ordered Sn₀.₅Ge₀.₅Se₂ (C2/m) (+1.5% biaxial strain parallel to (100)) was studied in optB88-vdW, where its calculated E_gap equals 0.00 eV.

Within DD-r²SCANH, GaAl5PAs5 (P3m1) (+2.4% biaxial strain in the (0001) plane) is found to have a calculated E_gap of 2.00 eV.

Within r²SCAN0, ScYO₄ (Cm) is found to have a calculated E_gap of 6.56 eV.

Within DFT (r2SCAN), InAl₂N₃ (P3̄m1) (at a pressure of 9 GPa) is found to have a calculated E_gap of 3.46 eV.

Within DFT (PBEsol), CdLu₃N (Pm3̄m) is found to have a calculated E_gap of 0.00 eV.

Ba2BiSbO6 (C2/m) (+2% uniaxial strain along [100]) was studied in DFT (r2SCAN), where its calculated E_gap equals 2.19 eV.

CuGeSbTe (R3m) (cell parameters taken from CuGeAsTe) was studied in hybrid DFT (HSE06), where its calculated E_gap equals 0.00 eV.

Within DFT (r2SCAN), ordered Mg₀.₇₅Zn₀.₂₅O (C2/m) (at a pressure of 3 GPa) is found to have a calculated E_gap of 4.19 eV.

cubic double perovskite Sr₂AlNbO₆ (+1% biaxial strain parallel to (110)) was studied in DD-r²SCANH, where its calculated E_gap equals 5.39 eV.

Measurements on unstrained ZnSe (F-43m) find a band gap of 2.8 eV (0 K). Within DFT (LDA), ZnSe (P3m1) (+3% biaxial strain parallel to (0001)) is found to have a calculated E_gap of 0.78 eV.

Tl₃VSe₄ (I4̄3m) (+1.5% biaxial strain parallel to (111)) was studied in hybrid DFT (HSE06), where its calculated E_gap equals 2.35 eV.

Within HSE06+D3(BJ), TaS2 (R-3m) is found to have a calculated E_gap of 0.00 eV.

NaBaAgHfSe₄ (I4̄) was studied in DFT (PBEsol), where its calculated E_gap equals 1.40 eV.

As measured, Ga0.5In0.5Sb (alloy, F-43m) has a band gap of 0.34 eV. InGaSb2 (P-4m2) (2 + 2 superlattice) was studied in PBE0, where its calculated E_gap equals 1.02 eV.

Within DFT (LDA), MgS (P4/nmm) is found to have a calculated E_gap of 2.51 eV.

Within hybrid DFT (HSE06), Sc2PdAg (P4/mmm) is found to have a calculated E_gap of 0.00 eV.

In experiments on RhZr (phase not stated), the band gap is 0 eV (a metal, no gap). CsCl-type RhZr was studied in PBEsol+DMFT, where its calculated E_gap equals 0.00 eV.

NbW₃ (P4/mmm) was studied in DFT (PBEsol), where its calculated E_gap equals 0.00 eV.

Within HISS, ordered ZrAl₀.₅In₀.₅ (Pmmm) is found to have a calculated E_gap of 0.00 eV.

YScInN3 (I4mm) (-0.8% biaxial strain in the (001) plane) was studied in DFT (PBEsol), where its calculated E_gap equals 0.56 eV.

TaAu₃Zn₂ (P4/mmm) (cell parameters taken from TaCu₃Zn₂) was studied in DFT (LDA), where its calculated E_gap equals 0.00 eV.

Ba2N2F (C2/c) (-2% biaxial strain in the (001) plane) was studied in hybrid DFT (HSE06) (remark: doubtful: a missing or small moment may come from starting with too little spin, or none), where its calculated E_gap equals 0.00 eV.

Within DFT (LDA), CsCl-type KH (Pm3̄m) is found to have a calculated E_gap of 1.77 eV.

In the lab, unstrained GeS2 (phase not stated) shows a band gap of 3.4 eV. Within DFT (PBEsol), GeS₂ (I4̄2d) (+2.4% [110] uniaxial strain, lateral dimensions fixed) is found to have a calculated E_gap of 2.45 eV.

K5H3F2 (C2/m) was studied in DFT (LDA), where its calculated E_gap equals 3.47 eV.

GaB₂P₃ (P3m1) (+1.6% biaxial strain parallel to (0001)) was studied in TM, where its calculated E_gap equals 0.19 eV.

Within hybrid DFT (HSE06), Cu₂Ti (Cmcm) is found to have a calculated E_gap of 0.00 eV.

Within HSE12, GaB2NAs2 (P3m1) is found to have a calculated E_gap of 1.13 eV.

Experiment gives ZnO (hexagonal) a band gap of 3.2 eV (300 K, direct). ZnO (I4/m) was studied in hybrid DFT (HSE06), where its calculated E_gap equals 2.81 eV.

Within hybrid DFT (HSE06), MoTiSiC₃ (P3m1) is found to have a calculated E_gap of 0.00 eV.

Experimentally, unstrained LaAlO3 (R-3c) has a band gap of 5.6 eV (single crystal, optical measurement). rhombohedral LaAlO3 (R-3c) (+0.75% shear strain between [1-100] and [11-20]) was studied in PBEsol+D3(BJ), where its calculated E_gap equals 3.73 eV.

Within hybrid DFT (HSE06), Ti₂Mo₂Rh (I4/mmm) is found to have a calculated E_gap of 0.00 eV.